DFT results

* MgZnO2 (space group C2/m), (010) surface, 7.5 Å film: PW91 calculated VBM–CBM gap 0.9 eV; vs experiment: MgZnO2 (alloy, P63mc): band gap 4.5 eV (film)